Calculated properties

According to r²SCAN, hexagonal Sr2LaZn6 (space group P6/mmm) has a volume of 24.2 Å³/atom. At the r²SCAN level, orthorhombic InAl4S7 (space group Pmn21) shows a volume of 24.3 Å³/atom. According to r2SCAN+rVV10, monoclinic K2Sn3Cl8 (space group C2/m) has a volume of 31.4 Å³/atom. According to r²SCAN, monoclinic La3IrC4 (space group C2/m) has a volume of 18.1 Å³/atom. According to r²SCAN, trigonal LuGaTeO6 (space group P312) has a volume of 11.9 Å³/atom. At the r²SCAN level, tetragonal Hf2CuAl (space group P4/mmm) shows a volume of 17.5 Å³/atom. At the r2SCAN+rVV10 level, orthorhombic RbBeP (space group Pnma) shows a volume of 24.2 Å³/atom. At the r²SCAN level, cubic ZrAu2Zn (space group Fm-3m) shows a volume of 17.8 Å³/atom. At the r2SCAN+rVV10 level, trigonal KCaRuCl6 (space group P-31c) shows a volume of 27.8 Å³/atom. According to r2SCAN+U, monoclinic Na2CeCoF8 (space group P2/m) has a volume of 12.8 Å³/atom. At the r²SCAN level, orthorhombic SrFeGa4 (space group Pmma) shows a volume of 19.1 Å³/atom. At the r2SCAN+rVV10 level, monoclinic RaHoAgS3 (space group C2/m) shows a volume of 25.0 Å³/atom. According to r²SCAN, monoclinic TiNbZn (space group C2/m) has a volume of 16.4 Å³/atom. At the r²SCAN level, orthorhombic Mg14ZnSb (space group Amm2) shows a volume of 22.1 Å³/atom. At the r2SCAN+rVV10 level, tetragonal Ba10As4O3 (space group I4/mmm) shows a volume of 30.5 Å³/atom. According to r²SCAN, orthorhombic Ta6Ru5Pt (space group Immm) has a volume of 15.8 Å³/atom. According to r2SCAN+rVV10, monoclinic AuGaTe4 (space group C2/m) has a volume of 26.7 Å³/atom. At the r2SCAN+rVV10 level, monoclinic C14H12BrNO4 (space group C2) shows a volume of 10.2 Å³/atom. At the r2SCAN+U level, tetragonal CrNbO4 (chromium orthoniobate) (space group I-4m2) shows a volume of 12.0 Å³/atom. At the r²SCAN level, tetragonal Hf2MoGa5 (space group I4/mmm) shows a volume of 16.6 Å³/atom. According to r²SCAN, Au3In2Sn2 (space group C2/m) has a volume of 23.7 Å³/atom. At the r²SCAN level, rhombohedral CsZnBe2F8 (space group R-3) shows a volume of 14.4 Å³/atom. According to r²SCAN, orthorhombic YRhAl (space group Pnma) has a volume of 19.1 Å³/atom. According to r2SCAN+rVV10, monoclinic NaCa2SbCl8 (space group P2/m) has a volume of 27.1 Å³/atom. At the r2SCAN+rVV10 level, Rb2KBiBr6 (space group P21/c) shows a volume of 37.2 Å³/atom. At the r²SCAN level, monoclinic Sc2Rh3Al9 (space group C2/c) shows a volume of 15.8 Å³/atom. At the r²SCAN level, orthorhombic Ru3IrGa4 (space group Pmmm) shows a volume of 13.5 Å³/atom. According to r²SCAN, orthorhombic La2Au3Zn5 (space group Ibam) has a volume of 20.3 Å³/atom. According to r2SCAN+rVV10, rhombohedral HgSnCl2 (space group R-3m) has a volume of 32.5 Å³/atom. In the lab, Pt5Ga3 (Cmmm) shows a volume of 14.74 Å³/atom (diffraction). At the r²SCAN level, Pt5Ga3 (space group Pbam) shows a volume of 14.9 Å³/atom. According to r2SCAN+U, orthorhombic CaFeInO4 (space group Cmcm) has a volume of 14.0 Å³/atom. At the r²SCAN level, monoclinic Ca2HfNbAs4 (space group P2/m) shows a volume of 22.0 Å³/atom.